DFT results

According to HSE, tetragonal palladium monoselenide (PdSe) (P4$_{2}$/m, tetragonal) has a formation energy of -0.50 eV per atom.

At the r²SCAN level, monoclinic Fe$_{6}$RhPd$_{3}$ (C2/m, monoclinic) shows a formation energy of -0.09 eV per atom.

At the r²SCAN level, cubic perovskite CsCaF3 (Pm-3m) shows a formation energy of -3.74 eV per atom.

At the rev-vdW-DF2 level, tetragonal CsLiO (P4/nmm, tetragonal) shows a formation energy of -1.54 eV per atom.

At the r²SCAN level, orthorhombic Sr$_{3}$Pd$_{2}$O$_{5}$ (Immm, orthorhombic) shows a formation energy of -2.11 eV per atom.

At the r²SCAN level, tetragonal magnesium selenide (MgSe) (P4$_{2}$/mnm, tetragonal) shows a formation energy of -1.45 eV per atom. Measurements on MgSe (Fm-3m) find a formation enthalpy of -293 kJ/mol, or -1.52 eV/atom (powder, tabulated experimental enthalpy).

According to r²SCAN, tetragonal LaAl$_{3}$SiC$_{4}$ (I4/m, tetragonal) has a formation energy of -0.33 eV per atom.

According to r²SCAN, orthorhombic Ca$_{3}$Ag$_{2}$Ga$_{9}$ (Immm, orthorhombic) has a formation energy of -0.43 eV per atom.

According to r2SCAN+rVV10, monoclinic beryllium difluoride (BeF$_{2}$) (Cm, monoclinic) has a formation energy of -3.50 eV per atom. As measured, BeF2 (phase not stated) has a formation enthalpy of -1027 kJ/mol (298 K).

At the r2SCAN+rVV10 level, triclinic Cs$_{7}$CaTe$_{5}$F$_{23}$ (P-1, triclinic) shows a formation energy of -2.62 eV per atom.

At the r²SCAN level, orthorhombic YThFeCo$_{3}$Al$_{2}$ (Pmma, orthorhombic) shows a formation energy of -0.27 eV per atom.

According to r²SCAN, orthorhombic Na$_{2}$ThOs$_{4}$Si$_{2}$P$_{2}$ (Immm, orthorhombic) has a formation energy of -0.20 eV per atom.

At the r²SCAN level, Ra2OsO6 (P-3m1) shows a formation energy of -2.06 eV per atom.

At the r2SCAN+rVV10 level, Hf3SiO8 (I-42m) shows a formation energy of -3.64 eV per atom.

At the HSE level, rhombohedral Ca$_{8}$Ga$_{12}$O$_{25}$(O$_{2}$) (R3m, rhombohedral) shows a formation energy of -2.31 eV per atom.

According to r²SCAN, monoclinic Ag$_{2}$SnSe$_{3}$ (Cc, monoclinic) has a formation energy of -0.29 eV per atom.